First-principles data

crystal  space group  system  functional  remark  result  expt.
Ir5Cd  P4/mmm  -  PBEsol  -  B0 290 GPa  -
Mn2NiSn  F-43m  -  r2SCAN  not the ground state  magnetic moment per atom 2.10 μB per atom  Mn2NiSn (alloy, Fm-3m): saturation moment per atom 0.7 μB (3 K, SQUID M(H) extrapolated from 7 T to zero field)
In4BSb5  R3m  -  WC  -  average volume per atom 31.8 Å³ per atom  -
K2TiTaO6  Fm-3m  -  PBEsol  without LO-TO splitting  ω_max(Γ) 843 cm⁻¹  -
W3Ti  Pmm2  -  LDA  doubtful: it includes the strain energy of another functional's geometry  formation energy per atom 0.07 eV/atom  -
VPd2Ag  Fmmm  -  PBEsol  -  polycrystalline longitudinal elastic wave velocity vl 5.143 km s⁻¹; polycrystalline transverse sound velocity 2.667 km s⁻¹; ΘD (elastic) 363.3 K  -
Mg2SrS3  P-3m1  -  TASK  -  hole conductivity effective mass (directional harmonic mean) 0.606 m₀  -
NbRu3Si4  R3  cell parameters taken from NbCo3Si4  r2SCAN  without LO-TO splitting  ω_max(Γ) 513 cm⁻¹  -
SrAgO2  P4/mmm  -  PBEsol  -  B0 106 GPa  -
CaF2-type NiSi2  -  -1.5% equibiaxial strain in (110)  CHGNet 0.3.0 (machine-learned potential)  -  average volume per atom 13.0 Å³ per atom  unstrained NiSi2 (Fm-3m): volume 13.17 Å³/atom (diffraction)
InScCu4  F-43m  -  PBEsol  without LO-TO splitting  ω_max(Γ) 315 cm⁻¹  -
GaAlNAs  Pmn21  -  r2SCAN  -  min. optical phonon freq. at Γ (imag. as negative) 74.10 cm⁻¹  -
W2V2CN3  Cmmm  cell parameters taken from Ti2V2CN3  PBEsol+DMFT  -  max. long-lived d moment (PM state) 0.455 μ_B; max. instantaneous d moment 1.816 μ_B; m*/m_band 1.388  -
ZrSi2-type HfGe2  -  -  PBEsol  -  near-Fermi-level density of states (DOS, window half-width ≈ 0.2 eV) 0.267 states/eV per atom  -
Rh5Sn3  Cmmm  -  r2SCAN  -  formation energy per atom -0.40 eV/atom  -
AgAlSiS4  I-4  +0.5% equibiaxial strain in (001)  LDA  -  strain energy 0.127 meV/atom; average of the two in-plane principal stresses (tension taken as positive) 0.196 GPa  -
PtS  P42/mmc  at 6 GPa  HSE06  -  theoretical bandgap 1.63 eV  PtS (P42/mmc) at ambient pressure: optical gap 1.4 eV (at an unstated temperature, by diffuse reflectance)
MgGa2Se2Te2  C2  -  r2SCAN  -  low-frequency dielectric constant 9.6  -
brookite (TiO2)  -  +2.25% shear deformation between [100] and [001]  CHGNet 0.3.0 (machine-learned potential)  without LO-TO splitting  ω_max(Γ) 767 cm⁻¹  unstrained TiO2 (rutile, P42/mnm): highest zone-centre phonon 826 cm⁻¹ (single crystal, B2g mode)
Heusler TiCo2Al  Fm-3m  +2% strain along [110], no Poisson relaxation  PBEsol  without LO-TO splitting  ω_max(Γ) 346 cm⁻¹  -
Fr2AsOCl3F2  Cm  -  PBEsol  -  highest Gamma-point phonon wavenumber of the calculated cell 830.2 cm⁻¹; mixing enthalpy with respect to I4mm Fr2AsOF5 and I4mm Fr2AsOCl5 11.61 meV/atom  -
BaCa2P2  P-3m1  -  PBEsol  -  B0 43 GPa  -
Sr2CaSbBr2Cl  P4/mmm  -  PET-OMAD-S (machine-learned potential)  doubtful: the cell and its end members may not have kept one structure  mixing enthalpy with respect to P4/mmm Sr2CaSbBr3 and P4/mmm Sr2CaSbCl3 1.482 meV/atom  -
SiGeN2O  P1  +1.5% biaxial strain parallel to (001), zero out-of-plane strain  HSE06  without LO-TO splitting  ω_max(Γ) 958 cm⁻¹  -
Ti3Rh2Pd  P4/mmm  -  HSE06  -  magnetic moment per atom 0.36 μB per atom  -
MoNiCu2  P4mm  -  PBEsol  doubtful: the average over energy may be far from the value at the Fermi level itself, and can even change the other way  near-Fermi-level density of states (DOS, window half-width ≈ 0.2 eV) 0.685 states/eV per atom  -
NiTa7  P4/mmm  -  PET-OMat-S (machine-learned potential)  -  B0 192 GPa  -
KBiO2  C2/c  +1% equibiaxial strain in (010)  LDA  doubtful: it relaxed to a cell whose proportions differ from the given one's by over 8%  average volume per atom 17.4 Å³ per atom  unstrained KBiO2 (C2/c): volume 18.92 Å³/atom (diffraction)
LaScTa2O8  C2  -1% equibiaxial strain in (100)  PET-MAD-S 1.6+D3(BJ) (machine-learned potential)  -  average volume per atom 12.1 Å³ per atom  -
SrPtCuZn  R3m  -  HISS+SOC  -  theoretical bandgap 0.00 eV  -
AgCu2Sn4  R-3m  -  PBEsol  -  min. optical phonon freq. at Γ (imag. as negative) 57.38 cm⁻¹  -
NbHfC  P3m1  -  PBEsol  -  basal-plane resistivity scaling figure of merit (ρ0λ) 8.140 10⁻¹⁶ Ω m²; product of resistivity and electron mean free path along the c direction 9.226 10⁻¹⁶ Ω m²  -